Calculations on chalcopyrite CuInS2 [I-42d] (on the r2SCAN structure) with r2SCAN0 yield a calculated band gap of 2.1 eV. Experiment gives it a band gap of 1.5 eV (optical absorption and thermoreflectance).